DFT results

r2SCAN meta-GGA gives Y₃BaF₁₁ (Pmma) a hole effective mass along b of 2.8 mₑ. r²SCAN+rVV10 gives PaLiCsTe₄ (P2₁/m) a cesium electric field gradient (Vzz) of 3.25 ×10²¹ V/m², a Cs-site field-gradient asymmetry parameter of 0.29, an unsigned quadrupole coupling constant (QCC) of Cs of 0.270 MHz, a highest ν_NQR(Cs) of 0.057 MHz, a lithium electric field gradient (Vzz) of -0.09 ×10²¹ V/m² and a Li-site field-gradient asymmetry parameter of 0.91. r2SCAN meta-GGA predicts that GaPt₂YGe (P4/nmm) has an Im ε_inter at ħω = 0.5 eV of 91, an Im ε_inter at ħω = 0.75 eV of 44, an Im ε_inter at ħω = 1 eV of 30, an Im ε_inter at ħω = 1.25 eV of 19, an Im ε_inter at ħω = 1.5 eV of 14 and an Im ε_inter at ħω = 2 eV of 8.7. HSE06 hybrid DFT predicts that FeMn₂F₆ (P4₂/mnm) has a computed direct band gap of 3.55 eV. r²SCAN+rVV10 predicts that Bi₃Y₈Te₄Se (R-3m) has a real dielectric function ε1(633 nm) of 5.3 and an absorptive part ε2 of the complex permittivity for 633 nm light of 5.6. r2SCAN meta-GGA predicts that LaMnNiGe2 (I-4m2) has a ⟨q_Bader⟩(La) of 1.51 e, a ⟨q_Bader⟩(Mn) of 0.51 e, a ⟨q_Bader⟩(Ni) of -0.33 e and a ⟨q_Bader⟩(Ge) of -0.85 e. r²SCAN+rVV10 shifted to the HSE06 gap gives SnIn₂Na₂Se₆ (C2/m) a RI (λ = 589 nm, ⊥ ab plane) of 2.70, a refractive index at 589 nm for light polarized along b of 3.06 and a n (E ∥ a, λ = 589 nm) of 3.08. r2SCAN meta-GGA predicts that Co₂TaB (P2₁/c) has a bulk elastic modulus of 267 GPa. r2SCAN meta-GGA gives Ni₅HfSb (P4/mmm) (remark: metallic, and in good metals electrons carry most of the heat) a bulk-to-shear modulus ratio of 3.37, a speed of sound (longitudinal) of 4.74 km s⁻¹, a transverse sound velocity of 2.19 km s⁻¹, an average sound speed v_avg of 2.46 km s⁻¹, a Debye temperature of 304 K and a minimum lattice contribution to the thermal conductivity of 0.87 W m⁻¹ K⁻¹. r2SCAN meta-GGA predicts that CdNiMgLa (Cmc2₁) has a mean Bader atomic volume of lanthanum of 24.8 Å3, a mean Bader atomic volume of magnesium of 8.4 Å3, a mean Bader atomic volume of nickel of 24.3 Å3 and a mean Bader atomic volume of cadmium of 29.6 Å3. r2SCAN meta-GGA predicts that Sn₂BaO₃ (Cmcm) has a barium electric field gradient (Vzz) of 14.3 ×10²¹ V/m², a Ba-site field-gradient asymmetry parameter of 0.62, an unsigned quadrupole coupling constant (QCC) of Ba of 81.5 MHz, a highest ν_NQR(Ba) of 43.3 MHz, a tin electric field gradient (Vzz) of -25.8 ×10²¹ V/m² and a Sn-site field-gradient asymmetry parameter of 0.43. r²SCAN+rVV10 gives Tl3Sr2NpSe6 (C2/m) a first-neighbor distance r(Np–Se) of 2.76 Å, a first-neighbor distance r(Sr–Se) of 3.08 Å and a first-neighbor distance r(Tl–Se) of 3.20 Å. r2SCAN meta-GGA gives PtIrRhFe (Pmmm) an electronic density of states at the Fermi level N(EF) of 0.69 per eV per atom. r2SCAN meta-GGA predicts that LaBTeO₅ (Pbca) has an electron DOS effective mass of 3.2 mₑ, a conduction-band effective DOS at 300 K of 1.4e+20 per cm³, an energy separation between the two lowest conduction bands of 0.00 eV, a valence-band hole effective mass of 5.9 mₑ, an effective hole mass for density of states calculations of 5.7 mₑ and a hole effective density of states (Nv) at 300 K of 3.4e+20 per cm³. r2SCAN meta-GGA predicts that AuAgCa (Pnma) has a color coordinate L* of 84, an a* value of -3, a CIELAB b* (+ yellow, − blue) of 3 and a C* of 4. r²SCAN+U gives ZnMn2GeO6 (R3) a volume of 10.2 A^3/atom. r2SCAN meta-GGA gives SnGa₇ (I4/mmm) a total DOS at the Fermi energy calculated with SOC of 0.38 per eV per atom. r²SCAN+rVV10 gives SnZrSe₂ (R-3m) an optical absorption per unit volume of a small spherical particle in water between 400 and 700 nm of 27 μm²/μm³ and an optical absorption per unit volume of a small spherical particle in water between 700 and 1350 nm of 9.8 μm²/μm³. r²SCAN+rVV10 gives ReI₃ (P2₁/m) a CBM effective mass of 8.00 mₑ. r²SCAN+rVV10 predicts that elpasolite SmNaCs₂Cl₆ has an energy separation between the two highest valence bands of 0.00 eV. r²SCAN shifted to the HSE06 gap predicts that BaBiTaO6 (P-31c) has a direct absorption onset at α = 1 μm⁻¹ of 3.15 eV, a computed absorption threshold measured from the band-gap energy of 0.19 eV, a direct absorption onset at α = 10 μm⁻¹ of 3.84 eV, a direct optical absorption coefficient α at λ = 589 nm of 0.00 per μm and an ideal solar conversion efficiency of a 0.5 micron thick PV cell without phonon-assisted absorption of 3.2 %. r²SCAN shifted to the HSE06 gap predicts that Rb2Zn(H2P2O7)2·2H2O (P-1) has a direct absorption onset at α = 1 μm⁻¹ of 7.87 eV, a computed absorption threshold measured from the band-gap energy of 0.78 eV, a direct absorption onset at α = 10 μm⁻¹ of 8.99 eV, a direct optical absorption coefficient α at λ = 589 nm of 0.00 per μm and an ideal solar conversion efficiency of a 0.5 micron thick PV cell without phonon-assisted absorption of 0.0 %. r2SCAN meta-GGA gives Zn₃Sb₂ (P-42₁m) a mean Bader atomic volume of zinc of 16.8 Å3 and a mean Bader atomic volume of antimony of 33.1 Å3. r2SCAN meta-GGA gives PtAu8 (I4/mmm) a hyperbolic bandwidth of 0.00 eV and a ⟨ε2^inter⟩ (800–2500 nm) of 31. r2SCAN meta-GGA gives Ba2CeSnO6 (Fm-3m) an energy separation between the two lowest conduction bands of 0.30 eV, a valence-band hole effective mass of 2.8 mₑ, an effective hole mass for density of states calculations of 11 mₑ, a hole effective density of states (Nv) at 300 K of 8.9e+20 per cm³ and an energy separation between the two highest valence bands of 0.00 eV. r2SCAN meta-GGA predicts that Al₃Zn₂Ag₃ (P-1) (remark: metallic, and in good metals electrons carry most of the heat) has a bulk-to-shear modulus ratio of 3.26, a speed of sound (longitudinal) of 4.40 km s⁻¹, a transverse sound velocity of 2.06 km s⁻¹, an average sound speed v_avg of 2.31 km s⁻¹, a Debye temperature of 274 K and a minimum lattice contribution to the thermal conductivity of 0.75 W m⁻¹ K⁻¹. r²SCAN shifted to the HSE06 gap gives AgBi2RhO6 (R3) a refractive index in the long-wavelength limit of 3.63, a high-frequency dielectric constant ε∞ of 13.2, a n at 589 nm of 2.08, a long-wavelength Δn of 0.657, a Δn(589 nm) of 0.445 and a direct absorption onset at α = 1 μm⁻¹ of 0.94 eV. r²SCAN+rVV10 gives C₆H₅Cl₂NO (P2₁/c) a volume of 11.5 A^3/atom. When it is measured, the volume is 11.86 Å³/atom (120 K, diffraction). r2SCAN meta-GGA gives Sn₂Ni₉Te (P4/mmm) an unscreened intraband plasma energy of 2.76 eV, a lowest principal unscreened plasma frequency of 1.88 eV, a lowest plasmon energy of 16.67 eV, a −Re(ε)/Im(ε) at a wavelength of 633 nm of 0.57, a percentage of solar radiation absorbed by an opaque slab of 38 % and a light transmittance τv of a 10 nm layer of 28 %. r2SCAN meta-GGA gives Ca₂PO₄Br (Pbcm) a computed direct band gap of 5.24 eV. r²SCAN+U predicts that Cr₂Ba₃O₈ (Cc) has a mean Bader atomic volume of barium of 22.9 Å3, a mean Bader atomic volume of chromium of 7.5 Å3 and a mean Bader atomic volume of oxygen of 15.0 Å3. r2SCAN meta-GGA predicts that Sn₄Zr₂HfSb₂ (C2) has a hafnium electric field gradient (Vzz) of -2.34 ×10²¹ V/m², a Hf-site field-gradient asymmetry parameter of 0.12, an unsigned quadrupole coupling constant (QCC) of Hf of 190 MHz, a highest ν_NQR(Hf) of 40.7 MHz, a zirconium electric field gradient (Vzz) of -2.10 ×10²¹ V/m² and a Zr-site field-gradient asymmetry parameter of 0.24.